AlGa3N4 (space group Pm) by GW (G₀W₀@PBE) → calculated minimum direct band gap 3.352 eV [measured: AlGa3N4 (alloy, P63mc): band gap = 3.95 eV (film, 106 nm, 300 K, spectroscopic ellipsometry)]
AlGaO3 (space group R3c), -0.5% strain applied along the [0001] axis by HSE06@PBE → calculated minimum direct band gap 5.782 eV [measured: AlGaO3 (alloy, R-3c): band gap = 6.45 eV (film, XPS energy-loss onset)]
GaBP2 (space group R3m), +2% biaxial strain parallel to (0001), zero out-of-plane strain by HSE06@PBE → calculated minimum direct band gap 1.804 eV
germanium monosulfide (space group Cmcm) by r²SCAN → calculated minimum direct band gap 1.145 eV [measured: GeS (Pnma): smallest direct gap = 1.59 eV (single crystal, 295 K, photoreflectance)]
ZrO2 (space group Pbcn) by GGA-PBEsol → calculated minimum direct band gap 3.756 eV [measured: ZrO2 (monoclinic, P21/c): smallest direct gap = 5.3 eV (electron energy loss spectroscopy)]
zinc-blende CdSe (space group F-43m) by HSE06@PBE → calculated minimum direct band gap 1.374 eV [measured: band gap = 1.7 eV (zincblende, 300 K)]
defect chalcopyrite ZnGa2S4 (space group I-4), -1% biaxial strain in the (001) plane by GGA-PBEsol → calculated minimum direct band gap 2.250 eV
InB2N3 (space group P3m1) by HSE → calculated minimum direct band gap 0.617 eV
HgAg6Cl8 (space group Fm-3m) by HSE06@PBE → calculated minimum direct band gap 2.341 eV
ZrPtS2Se2, nanosheet, strained +1.6% along both in-plane axes by HSE06@PBE → calculated minimum direct band gap 1.865 eV
wurtzite gallium phosphide (space group P63mc) by GGA-PBEsol → calculated minimum direct band gap 1.291 eV [measured: GaP (P63mc): band gap = 2.19 eV (nanostructure, film, 10 K, photoluminescence excitation)]
K2Sb2Al2O7 (space group P-3m1), strained +2.4% in shear between [1-100] and [0001] by HSE06@PBE → calculated minimum direct band gap 4.713 eV
Li12Au4SO11 (space group Amm2) by PBE+D3(BJ) → calculated minimum direct band gap 1.715 eV
cubic strontium titanate (space group Pm-3m), +2.4% strain applied along the [110] axis by HSE → calculated minimum direct band gap 3.537 eV [measured: unstrained SrTiO3 (Pm-3m): smallest direct gap = 3.85 eV (spectroscopic ellipsometry at room temperature)]
YScAlN3 (space group Imm2), at 8 gigapascals by GGA-PBEsol → calculated minimum direct band gap 0.901 eV
Si2N2O (space group Cmc21), at 15 GPa by revPBE+D3(BJ) → calculated minimum direct band gap 6.130 eV
Sr3MgPtO6 (space group R-3c), +0.8% uniaxial strain along [1-100] by DFT-LDA → calculated minimum direct band gap 2.750 eV
gallium arsenide, +1.5% biaxial strain parallel to (001), zero out-of-plane strain by rSCAN → calculated minimum direct band gap 0.613 eV [measured: unstrained GaAs (F-43m): band gap = 1.43 eV (bulk)]
Cs3TaO8 (space group I-42m) by HSE06@PBE → calculated minimum direct band gap 5.692 eV
SnWO5 (space group I4mm) by HSE06@PBE → calculated minimum direct band gap 3.984 eV
LaScO3 (space group P3m1), at 2 GPa by GW (G₀W₀@PBE) → calculated minimum direct band gap 5.630 eV [measured: LaScO3 (Pnma) at ambient pressure: band gap = 6.0 eV (onset of optical conductivity)]
HfSnTe4 (space group I-4), (001) biaxial strain, ε = +1.2% by PBE0@PBE → calculated minimum direct band gap 1.925 eV
K2TiCl4Br2 (space group Imm2) by GGA-PBE → calculated minimum direct band gap 1.524 eV
24R-SiC (space group R3m), +1.5% uniaxial strain along [11-20] by GFN1-xTB (tight binding) → calculated minimum direct band gap 2.815 eV [measured: unstrained SiC (3C, F-43m): smallest direct gap = 6.0 eV (298 K)]
In3GaSe3S (space group P3m1), -2% biaxial strain in the (0001) plane by rVV10 → calculated minimum direct band gap 0.406 eV
cubic CsO4Cl (space group F-43m), +0.8% biaxial strain in the (001) plane by PBE0@PBE → calculated minimum direct band gap 7.946 eV
YScInN3 (space group Imm2), strained +5.4% in shear between [001] and [100] by HSE → calculated minimum direct band gap 2.777 eV
Cs2LiLuCl6 (space group R-3m), -1.2% strain applied along the [11-20] axis by HSE06@PBE → calculated minimum direct band gap 6.804 eV
BaSrZr2O6 (space group Amm2), (010) biaxial strain, ε = -3% by WC → calculated minimum direct band gap 3.271 eV
Mg4ZrN4 (space group P-43m), +1.5% biaxial strain parallel to (001), zero out-of-plane strain by GW (G₀W₀@PBEsol) → calculated minimum direct band gap 3.517 eV
Sr2ZrTiO6 (space group Fm-3m) by DFT-LDA → calculated minimum direct band gap 2.371 eV
Sr3Zr2TiO9 (space group Cmmm), strained +0.75% in shear between [010] and [100] by PBE0+D3(BJ)-ATM (remark: doubtful: the cell may not be fully relaxed) → calculated minimum direct band gap 5.222 eV